Simulation summary

[HSE06] Ba3Sr3As2N2 (P63/mmc): computed minimum direct band gap = 1.48 eV
[HSE06] CsAlCl4 (Pnma): computed minimum direct band gap = 6.99 eV, computed electronic band gap Eg with SOC included = 6.98 eV
[r²SCANh] MgSiAsP (I212121): computed minimum direct band gap = 2.01 eV, computed electronic band gap Eg with SOC included = 1.99 eV, density = 2.99 g/cm^3, E_compound − E_competing phases = 5 meV per atom
[HSE06] Li2B3O4F3 (P212121): computed minimum direct band gap = 8.63 eV
[HSE06] SrCuScTe3 (Cmcm): computed minimum direct band gap = 1.24 eV, density = 5.73 g/cm^3, E_compound − E_competing phases = -4 meV per atom
[HSE06] AgCuHgSnTe4 (I-4): computed minimum direct band gap = 0.26 eV
[HSE06] Li5BiS4 (Immm): computed minimum direct band gap = 2.70 eV, density = 3.26 g/cm^3
[r²SCAN] InGaN2 (I-42d): computed minimum direct band gap = 0.77 eV [experiment: In0.5Ga0.5N (alloy, wurtzite, P63mc): band gap 1.75 eV (film, 295 K, optical absorption)]